Q: What does r2SCAN give for the Rh-Pt-Ni-Al compound Rh3PtNi2Al6 (P4mm)?
A: The unit-cell parameter a is 2.953 Å, the unit cell dimension c is 17.81 Å, the D_calc is 8.371 g/cm³, the mean nearest-neighbour distance is 2.542 Å, the shortest Pt nearest-neighbour distance is 2.639 Å and the distance from Pt to its farthest first-shell neighbor is 3.124 Å.

Q: What does PBEsol give for Cd3TeO6 (P21/c) (+3% biaxial strain in the (010) plane)?
A: The unit-cell parameter a is 5.682 Å, the unit-cell parameter b is 5.514 Å, the unit cell dimension c is 10.06 Å, the D_calc is 7.152 g/cm³, the mean nearest-neighbour distance is 2.036 Å and the shortest O nearest-neighbour distance is 1.952 Å.
Experiment gives Cd3TeO6 (P21/c) a = 5.499, b = 5.639 Å (X-ray diffraction, on the paper's own axes).

Q: What does PBEsol give for ScInN2 (P3m1)?
A: The unit-cell parameter a is 3.536 Å, the unit cell dimension c is 5.461 Å, the D_calc is 5.274 g/cm³ and the mean nearest-neighbour distance is 2.111 Å.

Task: estimate the PBEsol result for CdZnSe2 (cadmium zinc selenide) (R3m) (+1% biaxial strain in the (0001) plane).
Answer: unit-cell parameter a 4.173 Å, unit cell dimension c 20.30 Å, D_calc 5.464 g/cm³, mean nearest-neighbour distance 2.497 Å, shortest Zn nearest-neighbour distance 2.436 Å and distance from Zn to its farthest first-shell neighbor 2.511 Å